DFT results

| Compound | Space group | Functional | Atomic volume [Å^3/atom] | expt. |
|---|---|---|---|---|
| tin sulfide SnS | Pnma | DFT (PBEsol) | 23 | volume 24.31 Å³/atom (diffraction) |